First-principles data

compound & symmetry & case & method & remark & result & experimental value \\
\hline
CaLiScIn intermetallic & No. 216 & - & HSE06 & - & elastic constant C44 41.10 GPa; Poisson's ratio (Hill average) 0.212; longitudinal speed of sound in a polycrystal 4.887 km/s; transverse speed of sound in a polycrystal 2.953 km/s; elastic Debye temperature 333.3 K & - \\
TaTi2C & P63/mmc & - & MACE-MPA-0 (machine-learned potential) & - & volume 14.1 Å³/atom & - \\
barium chromium fluoride (BaCrF6) & No. 166 & ε_biax = -0.5% in the (0001) plane & PBEsol & - & volume 13.6 Å³/atom & unstrained BaCrF6 (R-3m): volume = 13.83 Å³/atom (diffraction) \\
W4Nb & P-1 & - & r2SCAN & - & density of states within about 0.4 eV of the Fermi level 0.389 states/eV per atom; highest zone-centre vibration of the computed cell 278.2 cm⁻¹ & - \\
beryllium mercury magnesium selenide (BeHgMg2Se4) & No. 160 & constrained to the BeHgMg2S4 lattice & r2SCAN & - & lowest optical phonon at the zone centre (negative if imaginary) -28.20 cm⁻¹; mean electronic relative permittivity 5.679; long-wavelength refractive index (mean over directions) 2.383 & - \\
MnP-type PdSi & - & ε_biax = -1.2% in the (100) plane & HSE06 & - & computed band gap 0.00 eV & unstrained PdSi (B31, Pnma): band gap = 0 eV (a metal, no gap) \\
AlHF2 & C2/c & - & r2SCAN & - & transverse speed of sound in a polycrystal 4.641 km/s; elastic Debye temperature 693.5 K & - \\
Sb2Se2Te & No. 160 & - & r²SCAN+rVV10 & - & formation energy -0.23 eV/atom & - \\
MgAg2Cu & I4/mmm & +1.2% biaxial strain in the (110) plane & PET-OMAD-S (machine-learned potential) & - & lowest optical phonon at the zone centre (negative if imaginary) 86.45 cm⁻¹ & - \\
GaAl2P3 & P3m1 & -2.4% biaxial strain in the (0001) plane & r2SCAN & - & lattice constant a 3.772 Å; lattice constant c 9.579 Å; density 3.047 g/cm³; mean distance to the nearest neighbour 2.331 Å; shortest distance from Al to its first shell of neighbours 2.330 Å; longest distance from Al to its first shell of neighbours 2.366 Å & - \\
lanthanum nickel platinum silicide (La4NiPt3Si4) & No. 5 & - & PBEsol+DMFT & - & largest lasting moment of a d shell in the paramagnet 0.066 μB; largest instantaneous moment of a d shell 1.002 μB; mass enhancement of the quasiparticles 1.037 & - \\
orthorhombic perovskite LaGaO3 & - & ε_biax = +1.5% in the (001) plane & r²SCAN+D4 & - & energy relative to the unstrained cell 4.631 meV/atom; mean in-plane stress, positive in tension 4.097 GPa & - \\
Mo2IrNi intermetallic & No. 25 & - & HISS & - & volume 13.6 Å³/atom & - \\
H4SnP2F2 & No. 12 & ε_biax = -2% in the (001) plane & LDA & - & energy relative to the unstrained cell 2.940 meV/atom; mean in-plane stress, positive in tension -1.711 GPa & - \\
B19 MoRh & - & - & PBEsol & - & volume 14.3 Å³/atom & - \\
Sr2AlTaO6 & P4/mmm & - & r2SCAN & - & formation energy -3.35 eV/atom & - \\
KBiSSe & R3m & - & PBEsol & - & volume 28.1 Å³/atom & - \\
lanthanum scandium aluminum nitride (LaSc2AlN4) & No. 160 & constrained to the YSc2AlN4 lattice & rVV10 & - & density of states within about 0.2 eV of the Fermi level 0.051 states/eV per atom & - \\
strontium tungsten oxide (SrWO4) & No. 166 & - & N12 & - & formation energy -2.27 eV/atom & SrWO4 (I41/a): formation enthalpy = -398.3 kcal/mol (298 K) \\
BAl3P3As & No. 25 & - & r2SCAN & without LO-TO splitting & highest zone-center phonon 630 cm-1 & - \\
scandium tantalum titanium phosphide (ScTaTi2P2) & No. 107 & - & PET-MAD-S 1.6 (machine-learned potential) & without LO-TO splitting & highest zone-center phonon 392 cm-1 & - \\
ordered Sr0.5Ca0.5AuAg & No. 12 & - & r2SCAN & - & density of states within about 0.4 eV of the Fermi level 0.329 states/eV per atom; highest zone-centre vibration of the computed cell 187.1 cm⁻¹ & - \\
ScPtPdIn intermetallic & No. 216 & - & r2SCAN & - & lowest optical phonon at the zone centre (negative if imaginary) 81.00 cm⁻¹ & - \\
MgZn2S2Se & No. 119 & - & PET-OMAD-S+D3(BJ) (machine-learned potential) & without LO-TO splitting & highest zone-center phonon 376 cm-1 & - \\
ScPt2Zn & Fmmm & - & MACE-MPA-0 (machine-learned potential) & - & volume 16.1 Å³/atom & - \\
La2TeSeCl2 & No. 25 & - & HSE06+D3(BJ) & doubtful: the cell and its end members may not have kept one structure & energy of mixing from LaSeCl and LaTeCl in the Pmmn structure 42.84 meV/atom & - \\
vanadium tantalum titanium carbide (VTa4TiC6) & No. 164 & - & r2SCAN & - & formation energy -0.77 eV/atom & - \\
MoRh3Al2 intermetallic & No. 123 & - & WC & - & density of states within about 0.2 eV of the Fermi level 0.399 states/eV per atom & - \\
rutile HfO2 & - & ε_biax = +2% in the (001) plane & PET-OMat-S (machine-learned potential) & - & energy relative to the unstrained cell 11.03 meV/atom; mean in-plane stress, positive in tension 6.764 GPa & - \\
titanium tantalum boride (Ti2TaB6) & No. 191 & - & r2SCAN & - & density of states within about 0.2 eV of the Fermi level 0.210 states/eV per atom & - \\
fluorite-type SrCl2 & Fm-3m & -0.8% uniaxial strain along [110] & HSE06+D3 & - & density 3.115 g/cm³; mean distance to the nearest neighbour 3.008 Å; shortest distance from Cl to its first shell of neighbours 3.008 Å; longest distance from Cl to its first shell of neighbours 3.025 Å; mean transverse strain 0.293 % & unstrained SrCl2 (fluorite, Fm-3m): density = 3.052 g/cm³ (300 K, X-ray density) \\
AuS2Cl & No. 20 & - & RPA@r²SCAN & - & formation energy -0.13 eV/atom & - \\